DFT results

Q: What does DFT-PBE give for SnSi₇C₈ (No. 160) (remark: doubtful: the gap is so narrow that the bands may be inverted)?
A: The average electron effective mass is 0.31 m₀.

Q: What does DFT-PBE give for NaCl-type ErSb ((111) biaxial strain, ε = -2%)?
A: The net magnetic moment μ is 1.32 μB/atom.

When In0.5Ga0.5N (alloy, wurtzite, P63mc) is measured, the band gap is 1.75 eV (film, 295 K, optical absorption).
Q: What does DFT-PBEsol give for InGaN₂ (No. 8) (+1% axial strain along [001] at fixed cross-section)?
A: The theoretical energy band gap is 0.37 eV.

Task: estimate the DFT-PBEsol result for Li₂CaSiO₄ (No. 152) (+2.4% axial strain along [0001] at fixed cross-section).
Answer: average electron effective mass 0.60 m₀

Task: estimate the DFT-PBEsol result for MgZnSe₂ (No. 8).
Answer: ⟨d_NN⟩ (Se site, 4-fold coordination) 2.509 Å

Q: What does DFT-r2SCAN give for NbMoPt6 (P-6m2) (on the lattice of NbMoCo6)?
A: The mean nearest-neighbour distance is 2.501 Å and the ⟨d_NN⟩ (Pt site, 12-fold coordination) is 2.528 Å.

Q: What does PBE+U give for Sr₄HfCr₃O₁₂ (No. 65)?
A: The max. atomic spin moment m_s is 2.040 μB.

Task: estimate the EAM (force field) result for gamma-TiAl (No. 123) (remark: without LO-TO splitting).
Answer: highest Γ-point phonon frequency 288 cm-1